PET-MAD-S 1.6 (machine-learned potential) gives the hafnium zirconium titanium nitride HfZr₂TiN₄ (C2/m, No. 12) a B_0 of 216 GPa. MACE-MPA-0 (machine-learned potential) gives scandia (P3̄m1, No. 164) a B_0 of 169 GPa. In the lab, Sc2O3 (Ia-3) shows a bulk modulus of 189 GPa (powder, equation of state). DFT (PBE) predicts that intermetallic NbIr₃ (Pm3̄m, No. 221) (keeping the ZrIr₃ lattice) has a B_0 of 256 GPa. DFT (PBEsol) predicts that SrCu2S2 (I4/mmm) (on the lattice of BaCu2S2) has a B_0 of 59 GPa. PET-MAD-S 1.6 (machine-learned potential) gives LiAc4HgGe2 (R-3m) a B_0 of 44 GPa. SevenNet-l3i5 (machine-learned potential) predicts that GeNi₃PtSi₃ (Pm, No. 6) has a B_0 of 156 GPa. MACE-MPA-0 (machine-learned potential) predicts that the lithium iron oxide Li₂FeO₂ (Immm, No. 71) (remark: doubtful: it relaxed to a cell whose proportions differ from the given one's by over 8%) has a B_0 of 78 GPa. EAM (force field) gives intermetallic CoPt₂Ni (I4̄m2, No. 119) a B_0 of 228 GPa.